Simulation summary

HSE06 run on Tl3MnSe4 [I-43m, no. 217] finished: calculated single-spin-channel band gap = 2.44 eV
r2SCAN run on Na5HfAs3 [P21/c, no. 14] finished: average volume per atom = 24 Å³ per atom; vs observed: volume = 24.48 Å³/atom (diffraction)
r2SCAN run on Rh4PtIn5 [P4/mmm] finished: shear modulus = 46.8 GPa, Young's modulus (Y) = 129 GPa, Poisson's ratio (μ) = 0.37, crystallographic density Dx = 11.7 g/cm³, modulus of hydrostatic compression = 170 GPa, universal anisotropy index A^U = 2.8
r2SCAN run on BeSiAsP [I212121, no. 24] finished: single-crystal elastic constant C11 = 162 GPa, single-crystal elastic constant C12 = 55.5 GPa, single-crystal elastic constant C13 = 57.3 GPa, single-crystal elastic constant C22 = 159 GPa, single-crystal elastic constant C23 = 56.4 GPa, single-crystal elastic constant C33 = 163 GPa
r2SCAN+U run on Mn2MoO6 [P42/mnm] finished: single-crystal elastic constant C11 = 218 GPa, single-crystal elastic constant C12 = 133 GPa, single-crystal elastic constant C13 = 171 GPa, single-crystal elastic constant C33 = 402 GPa, single-crystal elastic constant C44 = 73.1 GPa, single-crystal elastic constant C66 = 128 GPa
r2SCAN run on MgZnSi [Pnma, no. 62] finished: calculated energy band gap = 0.0 eV
r2SCAN run on La3Ir3Ga8 [Immm, no. 71] finished: calculated electronic band gap Eg with SOC included = 0.00 eV
r2SCAN run on ScMn2Pt9 [P4/mmm, no. 123] finished: shear modulus = 90.8 GPa, Young's modulus (Y) = 240 GPa, Poisson's ratio (μ) = 0.32, crystallographic density Dx = 17.4 g/cm³, modulus of hydrostatic compression = 224 GPa, universal anisotropy index A^U = 0.34
r2SCAN run on LaCu2Ga2 [I4/mmm] finished: bulk modulus B = 90 GPa
r2SCAN+rVV10 run on Cs3KSe4 [Immm] finished: ΔEf = -1.1 eV atom⁻¹
r2SCAN run on NaCuZrS3 [Cmcm, no. 63] finished: average QTAIM charge of Na = 0.89 e, average QTAIM charge of Cu = 0.43 e, average QTAIM charge of Zr = 2.16 e, average QTAIM charge of S = -1.16 e
r2SCAN run on MnNi4In [F-43m, no. 216] finished: principal EFG component Vzz at the Mn site = 0.00 ×10²¹ V/m², principal EFG component Vzz at the Ni site = -2.85 ×10²¹ V/m², asymmetry parameter of the electric field gradient at Ni = 0.00, absolute value of eQV_zz/h at the nickel nucleus = 11.2 MHz, maximum nickel nuclear quadrupole resonance (NQR) frequency = 5.58 MHz, principal EFG component Vzz at the In site = 0.00 ×10²¹ V/m²